DFT results

crystal	symmetry	system	method	result	experiment
ordered Zr0.5Ti0.5N	No. 6	Mo-on-Ti substitution (MoTi) (site 1 of 3), substituted fraction x = 1/6	PBE	a 4.457 Å; lattice parameter b 4.455 Å; c-axis lattice parameter 7.046 Å; average bond length at the dopant site (6 nearest neighbors) 2.268 Å; relative change in volume per atom 0.267 %	-
NbMo2S6	No. 8	-	PBE+D3(BJ)	a 5.561 Å; lattice parameter b 9.632 Å; c-axis lattice parameter 6.108 Å; density ρ 5.083 g/cc; nearest-neighbor distance averaged over all atoms 2.407 Å; angle β between the conventional lattice vectors a and c 107.6 deg	-
Al5P2As2Sb	No. 44	-	r2SCAN	a 4.028 Å; lattice parameter b 4.029 Å; c-axis lattice parameter 28.43 Å; density ρ 3.372 g/cc; nearest-neighbor distance averaged over all atoms 2.447 Å; separation of the closest pair of atoms 2.403 Å	-
ordered In0.5Al0.5P	No. 115	Sn-on-In substitution (SnIn), substituted fraction x = 1/8	PBE	a 4.038 Å; c-axis lattice parameter 5.775 Å; average bond length at the dopant site (4 nearest neighbors) 2.596 Å; relative change in volume per atom 0.428 %	-
MgMn2Te3	P-3m1	Bi substituting for Mn (next to 1 Mg, 1 Mn and 6 Te), 1 in 12	PBE	a 4.196 Å; c-axis lattice parameter 20.12 Å; average bond length at the dopant site (8 nearest neighbors) 3.194 Å; relative change in volume per atom 2.316 %	-
α-SnS	Pnma	Ga substituting for Sn, 25% Ga	rev-vdW-DF2	a 10.59 Å; lattice parameter b 3.761 Å; c-axis lattice parameter 4.788 Å; average bond length at the dopant site (3 nearest neighbors) 2.432 Å; relative change in volume per atom -3.423 %	-
IrCo2NiAl4	No. 25	-	PBEsol	a 2.893 Å; lattice parameter b 4.085 Å; c-axis lattice parameter 8.139 Å	-
strontiofluorite (SrF2)	-	-	r2SCAN	a 5.797 Å	a = 5.8 Å
HgZn2S3	No. 186	Al-on-Hg substitution (AlHg), substituted fraction x = 1/6	PBE	a 3.948 Å; c-axis lattice parameter 19.61 Å; average bond length at the dopant site (4 nearest neighbors) 2.286 Å; relative change in volume per atom -0.632 %	-
Mo4BCP2	No. 164	As-on-P substitution (AsP), substituted fraction x = 1/8	PBE	a 3.215 Å; c-axis lattice parameter 11.56 Å; average bond length at the dopant site (6 nearest neighbors) 2.648 Å; relative change in volume per atom 0.837 %	-
MgAl3B8	No. 191	C-on-B substitution (CB) (site 2 of 2), 3.12% C-doped	PBE	a 3.018 Å; c-axis lattice parameter 13.35 Å; average bond length at the dopant site (3 nearest neighbors) 1.696 Å; relative change in volume per atom -0.244 %	-
W2S3Se	P3m1	-	PBE+D3(BJ)	a 3.183 Å; c-axis lattice parameter 12.28 Å	-